First-principles data

r²SCAN predicts that the tantalum tungsten molybdenum phosphide TaWMo$_{2}$P$_{4}$ (#38) has a lattice constant a of 3.253 Å, a lattice constant b of 6.438 Å and a lattice constant c of 11.29 Å.
r²SCAN predicts that the (001) surface of titanium (Ti) (#225) (4.1 Å thin film) has a density of states within about 0.2 eV of the Fermi level of 1.218 states/eV per atom.
PBEsol gives intermetallic Ru$_{3}$RhAl$_{4}$ (#229) a computed band gap of 0.00 eV.
WC predicts that $\mathrm{Ir_{Ru}}$ in intermetallic RuNiAl$_{2}$ (#123) (on 1 of 8 sublattice sites) has a density of states within about 0.4 eV of the Fermi level of 0.339 states/eV per atom.
PBE predicts that $\mathrm{Hf_{Ti}}$ (site 1 of 2) in titanium tantalum silicide Ti$_{3}$TaSi$_{8}$ (#8) (on 1 of 6 sublattice sites) has a density of states within about 0.4 eV of the Fermi level of 0.337 states/eV per atom.
PBEsol predicts that Ni substituting for Rh in RhAl3 (Pm-3m) (1 in 8) has a lattice constant a of 3.840 Å, a mean distance from the doped site to its 12 nearest neighbours of 2.696 Å and a change in volume per atom of -0.250 %.
LDA gives the (10-11) surface of intermetallic Li$_{3}$Ga$_{2}$ (#166) (10.9 Å thin film) a density of states within about 0.2 eV of the Fermi level of 0.272 states/eV per atom.
PBEsol gives full-Heusler MnRh$_{2}$Ti a lattice constant a of 6.062 Å.
PBEsol gives F substituting for C (next to 2 Hf and 4 Ta) in HfTaC2 (P4/mmm) (1 in 16) (remark: doubtful) a substitution energy of -1.77 eV.
SevenNet-0 (machine-learned potential) predicts that ordered NaTa$_{0.75}$Nb$_{0.25}$O$_{3}$ (#229) has a shear modulus (Hill average) of 99.71 GPa, a Young's modulus (Hill average) of 254.6 GPa, a highest zone-centre vibration of the computed cell of 906.6 cm⁻¹, a Poisson's ratio (Hill average) of 0.277, a longitudinal speed of sound in a polycrystal of 7.329 km/s and a transverse speed of sound in a polycrystal of 4.071 km/s.
SevenNet-0 (machine-learned potential) gives the cobalt nickel arsenide CoNiAs$_{2}$ (#58) a formation energy of -0.31 eV/atom.
revTPSS predicts that InGaNSb (#160) has a density of states within about 0.4 eV of the Fermi level of 0.233 states/eV per atom.
PBE predicts that the (001) surface of Cu3Al2 (C2/m) (4.2 Å film) (remark: doubtful: it includes the strain energy of another functional's geometry) has a surface energy of 1.43 J/m2.
PBE gives a two-dimensional crystal of GeBiSbTe4 a lattice constant a of 4.332 Å, a mean distance to the nearest neighbour of 3.031 Å, a height between the outermost atoms of 10.98 Å and a mean distance from Te to its 3 nearest neighbours of 3.030 Å.
PBE predicts that the (10-10) surface of wurtzite zinc telluride (3.8 Å thin film) has a computed smallest direct gap of 2.120 eV. Experiment gives ZnTe (P63mc) a band gap of 2.3 eV (nanostructure, micro-photoluminescence of single nanowires at room temperature).
PBE predicts that intermetallic Li$_{3}$InGa (#160) has a lowest optical phonon at the zone centre (negative if imaginary) of 107.9 cm⁻¹.
PBEsol predicts that ordered CrAs$_{0.5}$Sb$_{0.5}$ (#31) has a volume of 16.9 Å³/atom.
PBE predicts that $\mathrm{Ge_{In}}$ in ordered In$_{0.5}$Ga$_{0.5}$Bi (#166) (on 1 of 7 sublattice sites) has a lattice constant a of 4.269 Å, a lattice constant c of 22.00 Å, a mean distance from the doped site to its 6 nearest neighbours of 3.055 Å and a change in volume per atom of -1.060 %.
mBJ gives $\mathrm{V_{Sb}}^{×}$ in ordered AlAs$_{0.5}$Sb$_{0.5}$ (#160) (simulation box of 28 atoms) (remark: doubtful) a net spin moment of the cell of 0.008 μB and a largest spin moment on one atom of 0.000 μB.
RPBE predicts that the (11-20) surface of ordered Mg$_{0.25}$Cd$_{0.75}$S$_{0.25}$Se$_{0.75}$ (#160) (4.2 Å thin film) (remark: doubtful: it includes the strain energy of another functional's geometry) has a surface energy of 0.21 J/m2.
PBE predicts that a (001)-oriented film of intermetallic AuSn$_{4}$ (ca. 10 Å thick, outermost tin exchanged for bismuth) has a computed band gap of 0.00 eV.
LDA predicts that the tantalum lead selenide TaPbSe$_{2}$ (#187) has a mean Fermi velocity of 5.136 10⁵ m/s.
PBE0@PBE predicts that the (0001) surface of beta-silicon nitride (4.4 Å thin film) has an electron affinity of 3.72 eV. In experiments on Si3N4 (amorphous), the electron affinity is 2.1 eV.
PBEsol predicts that the strontium zirconium titanium oxide Sr$_{3}$ZrTi$_{2}$O$_{9}$ (#164) has a density of 5.237 g/cm³, a mean distance to the nearest neighbour of 2.118 Å, a lattice constant a of 5.614 Å, a lattice constant c of 6.898 Å and a mean distance from Sr to its 12 nearest neighbours of 2.811 Å.
WC gives the (001) surface of FeCoSi4 (C2/m) (12.9 Å film) (remark: doubtful) a computed band gap of 0.00 eV.
rev-vdW-DF2 predicts that the (110) surface of HfTiC2 (P4/mmm) (11.2 Å film) has a work function of 4.49 eV.
PBE predicts that the (11-20) surface of titanium molybdenum nitride TiMoN$_{2}$ (#187) (4.3 Å thin film) has a work function of 3.86 eV.
rev-vdW-DF2 gives VGe$_{2}$As (#160) a lattice constant a of 3.583 Å, a lattice constant c of 20.21 Å, a density of 6.011 g/cm³, a mean distance to the nearest neighbour of 2.512 Å and a mean spacing of the layers of 6.736 Å.
PBEsol predicts that the (010) surface of Pt$_{3}$S$_{2}$Se$_{4}$ (#12) (5.6 Å thin film) has a surface energy of 1.16 J/m2.
PET-OMAD-S+D3(BJ) (machine-learned potential) predicts that HfSnS2Se2 (P2/m) has a volume of 22.2 Å³/atom.
PET-MAD-S 1.6 (machine-learned potential) predicts that ordered Sn$_{0.5}$Ge$_{0.5}$S$_{0.5}$Te$_{0.5}$ (#160) (remark: doubtful: it relaxed to a cell whose proportions differ from the given one's by over 8%) has a shear modulus (Hill average) of 16.82 GPa, a Young's modulus (Hill average) of 41.51 GPa, an elastic constant C11 of 69.84 GPa, an elastic constant C12 of 19.07 GPa, an elastic constant C13 of 21.00 GPa and an elastic constant C33 of 20.70 GPa.
PET-OMat-S (machine-learned potential) predicts that the (010) surface of MnP-type nickel germanide (5.1 Å thin film) has a surface energy of 1.33 J/m2.